{"compound": "Ag5CuSn2", "space_group": "Pm", "system": "+2% uniaxial strain along [010]", "method": "DFT (PBEsol)", "remark": "doubtful", "elastic strain energy [meV per atom]": 1.862}
{"compound": "SnO2", "system": "sheet, -1% uniaxial strain in its plane, at right angles to a shortest lattice vector", "method": "HSE06 hybrid DFT", "calculated min. direct gap [eV]": 5.011}
{"compound": "AlBP2", "space_group": "C2/m", "method": "DFT (PBE)", "average volume per atom [A^3/atom]": 14.8}
{"compound": "ZrRu3C", "space_group": "Pm-3m", "method": "PET-OMat-S (machine-learned potential)", "bulk modulus K [GPa]": 249}
{"compound": "V2SSe3", "space_group": "P3m1", "method": "DFT-LDA", "mean density of states in a window of roughly ±0.2 eV centred on EF [states/eV per atom]": 0.768, "near-EF spin polarization [%]": -14.34, "max. atomic spin moment ms [μB]": 0.602}
{"compound": "WS2", "system": "2D sheet, -0.5% uniaxial strain along a shortest lattice vector", "method": "MACE-MPA-0 (machine-learned potential)", "remark": "without LO-TO splitting", "ω_max(Γ) [cm⁻¹]": 422}
{"compound": "AgLi3H8N4", "space_group": "I-4", "system": "-1.5% biaxial strain in the (001) plane", "method": "HSE06@PBE", "calculated VBM–CBM gap [eV]": 3.24}
{"compound": "CuAlAsBr", "space_group": "I2_12_12_1", "method": "PBE0", "calculated VBM–CBM gap [eV]": 2.70}
{"compound": "PbCuH4", "space_group": "P4/mmm", "method": "DFT (PBE)", "density [g/cm³]": 7.532, "average distance from each atom to its closest neighbor [angstrom]": 1.859, "cell length a [angstrom]": 3.153, "c [angstrom]": 6.094, "mean distance between the copper site and the 8 closest atoms [angstrom]": 1.782}
{"compound": "rock salt CaS", "space_group": "Fm-3m", "system": "+2% uniaxial strain along [001]", "method": "PET-OMAD-S (machine-learned potential)", "average volume per atom [A^3/atom]": 22.6, "measured": "unstrained CaS (Fm-3m): volume = 23.03 Å³/atom (diffraction)"}
{"compound": "Mn2Al4O9", "space_group": "Pbam", "method": "PBE+U", "average volume per atom [A^3/atom]": 12.2}
{"compound": "GeTi3O8", "space_group": "R3m", "system": "+3.6% biaxial strain in the (0001) plane", "method": "GFN1-xTB (tight binding)", "remark": "doubtful", "hole eff. mass (directional harmonic avg.) [m_0]": 2.533}
{"compound": "ScAlN2", "space_group": "R-3m", "method": "r2SCAN+rVV10", "calculated min. direct gap [eV]": 1.953}
{"compound": "GaAlO3", "space_group": "Cm", "system": "+0.8% biaxial strain in the (001) plane", "method": "HSE06@PBE", "calculated VBM–CBM gap [eV]": 4.67, "measured": "GaAlO3 (alloy, R-3c): band gap = 6.45 eV (film, XPS energy-loss onset)"}
{"compound": "CoRu2Ni", "space_group": "P3m1", "method": "DFT (PBEsol)", "average volume per atom [A^3/atom]": 12.1}
{"compound": "ilmenite-type MnGeO3", "system": "at 10 GPa", "method": "r2SCAN meta-GGA", "average volume per atom [A^3/atom]": 9.9, "measured": "MnGeO3 (Pbca) at ambient pressure: volume = 12.20 Å³/atom (diffraction)"}